First-principles data

When Ta6C3N (R3) is calculated with vdW-DF-cx, the volume is 12.6 Å³ per atom.
When Ca2Ga2SiO6(OH)2 (I-42m) is calculated with r2SCAN, the net moment is 0.00 μB per atom.
We ran PBEsol on the barium niobium oxide Ba<sub>3</sub>Nb<sub>4</sub>O<sub>12</sub> (Im-3m) (temperature: 300) and found that its share of the heat-carrying phonons' scattering that is by four-phonon collisions at 300 K by the Boltzmann equation in PBEsol is 3.5 % and its free path beyond which half of the heat is carried at 300 K by the Boltzmann equation in PBEsol is 21.1 nm.
We ran r2SCAN on the Li-Pd-Bi compound LiPd<sub>4</sub>Bi (C2/m) and found that its energy of formation is -0.32 eV per atom.
When Ga<sub>4</sub>Sb<sub>3</sub>As (I-42m) is calculated with r2SCAN+rVV10, the calculated band gap is 0.51 eV. In the lab, GaAs0.25Sb0.75 (alloy, F-43m) shows a band gap of 0.68 eV (polycrystal, 300 K, optical).
We ran HSEsol on chalcopyrite magnesium silicon arsenide (I-42d) and found that its calculated band gap is 1.68 eV. Experimentally, it has a band gap of 1.83 eV.
When the lithium protactinium oxide Li<sub>3</sub>PaO<sub>4</sub> (I4/mmm) is calculated with Boltzmann equation in the hybrid HSE06, the mean width of the phonons, as a share of their frequency, in HSE06 at 300 K is 51.6 %.
When full-Heusler Cu<sub>2</sub>MnSn is calculated with r2SCAN, the shear modulus is 30 GPa and the Young's modulus is 83 GPa.
When LaAuTl2 (I4/mmm) is calculated with anisotropic Eliashberg theory in PBEsol, with spin-orbit coupling, the superconducting temperature by anisotropic Eliashberg theory, with spin-orbit coupling is 4.5 K.
We ran HSE06, on the structure from r2SCAN+U, of the electrons alone, at long wavelengths on CrSnAsO6 (P-31c) and found that its refractive index in HSE06 is 2.091 and its birefringence in HSE06 is 0.127.
When the mercury cadmium telluride HgCd<sub>4</sub>Te<sub>5</sub> (R3m) is calculated with HSE06, the calculated least direct gap is 1.03 eV. In experiments on HgCd4Te5 (alloy, F-43m), the band gap is 1.05 eV (300 K, optical transmission).
When ZrGeO3 (R-3) is calculated with r2SCAN+U+rVV10, the net moment is 0.00 μB per atom.
We ran r2SCAN+rVV10 on the (211) surface plane of AgInSiTe<sub>4</sub> (I-4) (remark: may be polar) and found that its surface energy is 0.44 J/m².
When WC-type hafnium nitride is calculated with r2SCAN, the density is 13.35 g/cm³, the energy above competing phases is 392 meV/atom, the cohesive energy is 7.10 eV/atom and the states at Fermi level is 0.06 per eV per atom. When HfN (cubic, Fm-3m) is measured, the density is 13.8 g/cm³ (298 K) and the cohesive energy is 7.57 eV per atom (atomization energy from thermochemical data at 298 K).
When the (211) surface plane of kesterite Cu<sub>2</sub>ZnGeTe<sub>4</sub> is calculated with r2SCAN+rVV10, the surface energy is 0.56 J/m².
We ran G₀W₀@r2SCAN on ferroelectric lithium tantalate and found that its complexity factor of the electrons by G0W0 is 2.6, its electron mass by G0W0, in the lightest direction is 0.87 mₑ, its electron mass by G0W0, in the heaviest direction is 2.48 mₑ, its assured complexity factor of the electrons by G0W0 is 2.2 and its assured density-of-states mass of the electrons by G0W0 is 2.67 mₑ.
We ran r2SCAN on the Fe-Ni compound Fe<sub>5</sub>Ni<sub>4</sub> (I4/mmm) and found that its mean ε2 of the transitions between bands from 800 to 2500 nm is 28.8, its mean absorption of a small sphere in water from 700 to 1350 nm is 4.5 μm² per μm³ and its mean absorption of a small sphere in water from 400 to 700 nm is 13.1 μm² per μm³.
We ran r2SCAN on the (102) surface plane of boron (Pnnm) and found that its surface energy is 2.58 J/m².
When zinc-blende silicon carbide is calculated with r2SCAN, quasi-harmonic to first order, the mean linear thermal expansion at 300 K by r2SCAN is 2.5 10⁻⁶/K, the mean linear thermal expansion from 300 to 1000 K by r2SCAN is 4.3 10⁻⁶/K, the mean Grüneisen parameter at 300 K by r2SCAN is 0.767 and the thermal pressure coefficient at 300 K by r2SCAN is 1.64 MPa/K. Experimentally, it has a linear thermal expansion coefficient of 4.4 10⁻⁶/K (β, ceramic, sintered with B and C additives). Experimentally, SiC (phase not stated) has a Grüneisen parameter of 0.76 (high-temperature value, thermal expansion).
We ran AMSET without the carriers' screening of phonons (r2SCAN's bands fitted to HSE06's, with spin-orbit coupling) on the magnesium zinc sulfide Mg<sub>2</sub>ZnS<sub>3</sub> (Cmc2<sub>1</sub>) (temperature: 600, bands: hse06, carriers: electrons, doping: 19) and found that its mobility of electrons at 600 K by AMSET is 48 cm²/(V s), its mobility of electrons at 600 K by AMSET along the second-best axis is 46 cm²/(V s), its share of polar phonons in the pure crystal's scattering of electrons at 600 K is 93 %, its rate at which polar phonons scatter electrons in the pure crystal at 600 K is 128.9 per ps, its mobility with 10¹⁹ electrons per cm³ at 600 K by AMSET is 35 cm²/(V s) and its conductivity with 10¹⁹ electrons per cm³ at 600 K by AMSET is 56 S/cm.
When Sc7Ru2Te2 (Imm2) is calculated with r2SCAN, the depth of absorption at 30.4 nm by TDDFT is 8.9 nm, the depth of absorption at 58.4 nm by TDDFT is 32.6 nm, the reflectance at 30.4 nm by TDDFT is 2.38 % and the reflectance at 58.4 nm by TDDFT is 1.89 %.
When GdAsO4 (I41/amd) is calculated with HSE06, the calculated band gap is 6.12 eV.
When the Zr-Co-Be compound ZrCoBe (Pnma) is calculated with r2SCAN, harmonic, the lowest optical phonon at Γ (negative if imaginary) by r2SCAN is 118 cm⁻¹, the highest phonon at Γ without the LO shift by r2SCAN is 504 cm⁻¹, the lowest phonon among the waves that double the cell (negative if imaginary) by r2SCAN is 69 cm⁻¹, the most imaginary phonon (negative, or 0 if there is none) by r2SCAN is 0 cm⁻¹, the top of the phonon spectrum by r2SCAN is 507 cm⁻¹ and the mean phonon frequency by r2SCAN is 265 cm⁻¹.
When LaGeBi (Cmcm) is calculated with PBEsol, the phonon-limited resistivity at 300 K along the best direction, with spin-orbit coupling is 20.46 μΩ cm, the ratio of the highest to the lowest resistivity by direction, with spin-orbit coupling is 5.06, the phonon-limited resistivity at 77 K by Ziman's formula, with spin-orbit coupling is 5.78 μΩ cm, the rise of the phonon-limited resistivity with temperature at 300 K, with spin-orbit coupling is 0.346 % per K, the Drude lifetime of the electrons at 300 K, with spin-orbit coupling is 12.5 fs and the plasma energy in PBEsol, with spin-orbit coupling is 3.67 eV.
We ran r2SCAN on the (10-10) surface plane of layered hexagonal MgMoN<sub>2</sub> and found that its surface energy is 2.64 J/m².
When the copper mercury aluminum telluride CuHg<sub>2</sub>AlTe<sub>4</sub> (I-4) (temperature: 300) is calculated with r2SCAN+rVV10, the lattice thermal conductivity along c at 300 K by the Boltzmann equation in r2SCAN is 1.18 W/(m K).
When ZnBeO2 (Pna21) is calculated with BSE on r2SCAN, the linear dichroism of the O K edge is 1.16 Mb and the depth of the O K edge's first peak under the conduction band by the Bethe-Salpeter equation is -1.4 eV.
When the Mg-Ag compound Mg<sub>5</sub>Ag<sub>3</sub> (I4/mcm) is calculated with r2SCAN, the density is 4.80 g/cm³, the energy above competing phases is 18 meV/atom, the cohesive energy is 2.30 eV/atom and the states at Fermi level is 0.17 per eV per atom.
When Ti2PtN (Cmcm) is calculated with r2SCAN, the bulk modulus is 230 GPa.
When Ga2ZrF6 (P-3m1) is calculated with HSE06+D3, the calculated least direct gap is 3.74 eV, the density is 3.30 g/cm³ and the energy above competing phases is 151 meV/atom.
We ran r2SCAN on the (210) surface plane of magnesium zinc selenide Mg<sub>3</sub>ZnSe<sub>4</sub> (Pmn2<sub>1</sub>) and found that its surface energy is 0.46 J/m².
We ran r2SCAN+rVV10 on the magnesium mercury cadmium telluride MgHg<sub>2</sub>CdTe<sub>4</sub> (I-42m) and found that its energy of formation is -0.46 eV per atom.